DFT results

Q: What does GGA-PBEsol give for ScAl3N4 (No. 156) (-1% biaxial strain in the (0001) plane)?
A: The cell volume per atom is 11.2 Å3/atom.

Task: estimate the SCAN result for Ca3PdAs4 (No. 71) (remark: doubtful: it includes the strain energy of another functional's geometry).
Answer: E_f -1.01 eV/atom

Q: What does optB88-vdW give for WGa2 (R-3m) (remark: doubtful: it includes the strain energy of another functional's geometry)?
A: The E_f is 0.64 eV/atom.

Task: estimate the r²SCAN result for CaMn3O6 (No. 146).
Answer: calculated band-gap energy 1.13 eV

Q: What does GGA-PBEsol give for orthorhombic tridymite (silicon dioxide) (No. 20) (+0.8% uniaxial strain along [100])?
A: The lowest zone-center optical phonon frequency (negative if imaginary) is 39.55 cm⁻¹.

Task: estimate the MACE-MPA-0 (machine-learned potential) result for sodium bismuth sulfide (No. 166).
Answer: cell volume per atom 24.5 Å3/atom

Q: What does GGA-PBEsol give for Ga4AsP2Sb (No. 82)?
A: The harmonic mean of the directional hole effective masses is 0.143 m_0, the Voigt–Reuss–Hill shear modulus is 43.96 GPa, the Hill Young's modulus EH is 109.3 GPa, the highest Γ-point phonon frequency of the simulation cell is 356.6 cm⁻¹, the mixing energy relative to Ga4P3Sb and Ga4As3Sb in the I-42m structure is -3.031 meV atom⁻¹ and the Poisson's ratio (Hill) is 0.243.

Q: What does r²SCAN give for In4Al4SbAs7 (No. 160)?
A: The cell volume per atom is 26.3 Å3/atom.

Task: estimate the r²SCAN result for α-cadmium diphosphide.
Answer: lattice parameter a 9.935 Å, lattice parameter b 5.432 Å, cell length c 5.201 Å, crystallographic density Dx 4.127 g/cc, ⟨dNN⟩ 2.299 Å and distance from cadmium to the closest atom in its first coordination shell 2.553 Å
Measurements on CdP2 (Pna21) find a = 9.9, b = 5.408, c = 5.171 Å (diffraction, on the paper's own axes) and a density of 4.19 g/cm³ (α, single crystal, directly measured density).

Task: estimate the PET-OMAD-S (machine-learned potential) result for CuGePS (No. 160) (+2.25% shear strain between [1-100] and [11-20]).
Answer: energy difference ΔE with respect to the unstrained lattice 0.982 meV atom⁻¹ and shear component of the stress tensor 0.798 GPa

Task: estimate the HSE result for Zr4TiNb3Ge4 (No. 121).
Answer: calculated band-gap energy 0.00 eV

Task: estimate the PET-MAD-S 1.6 (machine-learned potential) result for TaNb3V (No. 8).
Answer: Voigt–Reuss–Hill shear modulus 23.49 GPa, Hill Young's modulus EH 66.44 GPa, highest Γ-point phonon frequency of the simulation cell 193.2 cm⁻¹, mixing energy relative to TaNb4 and TaV4 in the I4/m structure 17.46 meV atom⁻¹, Poisson's ratio (Hill) 0.414 and longitudinal sound velocity vl (polycrystalline) 4.049 km/s

Q: What does GGA-PBEsol give for MnFeZn4 (No. 123)?
A: The speed of sound (shear waves, polycrystal) is 2.461 km/s and the Debye temperature (elastic) is 351.0 K.

Q: What does LAK give for YNi3Si2 (No. 65)?
A: The N(E) within ~0.2 eV of EF is 0.568 states/eV per atom.

Task: estimate the SOGGA11-X result for LiCa4B3N6 (No. 229).
Answer: cell volume per atom 12.9 Å3/atom
When LiCa4B3N6 (Im-3m) is measured, the volume is 12.86 Å³/atom (diffraction).

Q: What does r2SCAN+D3(BJ) give for cobalt dioxide (No. 166)?
A: The cell volume per atom is 9.8 Å3/atom.
In the lab, CoO2 (Cm) shows a volume of 10.12 Å³/atom (diffraction).

Q: What does r²SCAN give for Ir2ZnGa (No. 139)?
A: The cell volume per atom is 13.6 Å3/atom.

Q: What does PET-MAD-S 1.6 (machine-learned potential) give for BaMgCu2P2 (No. 164) (-1% biaxial strain in the (11-20) plane)?
A: The cell volume per atom is 18.3 Å3/atom.

Q: What does GGA-PBEsol give for HfZr3Ag2 (No. 99)?
A: The bulk modulus B is 116 GPa.

Task: estimate the EAM (force field) result for Ni2CuAg5 (No. 10).
Answer: speed of sound (shear waves, polycrystal) 1.975 km/s and Debye temperature (elastic) 266.4 K

Q: What does GGA-PBEsol give for Hf4VRu (No. 123) (remark: not the ground state)?
A: The speed of sound (shear waves, polycrystal) is 1.872 km/s and the Debye temperature (elastic) is 237.2 K.

Q: What does OFR2 give for hP12-tungsten diboride (No. 194)?
A: The calculated band-gap energy is 0.00 eV.
Experimentally, WB2 (P63/mmc) has a band gap of 0 eV (metallic, no gap).

Q: What does HSE give for C16 Zr2Ni (No. 140) (+2.25% uniaxial strain along [110], other dimensions held)?
A: The calculated band-gap energy is 0.00 eV.
In the lab, unstrained Zr2Ni (I4/mcm) shows a band gap of 0 eV (a metal, no gap).

Task: estimate the SOGGA result for Sc2SbTe (R-3m) (on the lattice of Sc2SbSe).
Answer: lowest zone-center optical phonon frequency (negative if imaginary) 147.0 cm⁻¹